Simulation summary

cubic perovskite SnCaO3
functional: RPBE
cell volume per atom: 14.0 Å^3/atom
lab value: volume 12.28 Å³/atom (diffraction)

cubic PtS2 (space group Pa-3, no. 205)
functional: DFT (PBEsol)
cell volume per atom: 16.4 Å^3/atom
lab value: PtS2 (P-3m1): volume 18.26 Å³/atom (diffraction)

orthorhombic CsAsCl4 (space group Cmmm, no. 65)
functional: PET-OMAD-S (machine-learned potential)
cell volume per atom: 34.2 Å^3/atom

hexagonal Ge3Si3N8 (space group P-6, no. 174)
functional: DFT (PBE)
cell volume per atom: 11.6 Å^3/atom

Ba4HfSnO8 (space group C2/m)
functional: SevenNet-0 (machine-learned potential)
cell volume per atom: 17.1 Å^3/atom

LiBaP (space group P-6m2)
functional: PW91
cell volume per atom: 25.4 Å^3/atom

monoclinic FeMo3N4 (space group P2/m, no. 10), +1.5% uniaxial strain along [010]
functional: DFT (PBE)
cell volume per atom: 9.9 Å^3/atom

trigonal Hg2CdTe3 (space group P3m1, no. 156)
functional: MACE-MPA-0 (machine-learned potential)
cell volume per atom: 37.0 Å^3/atom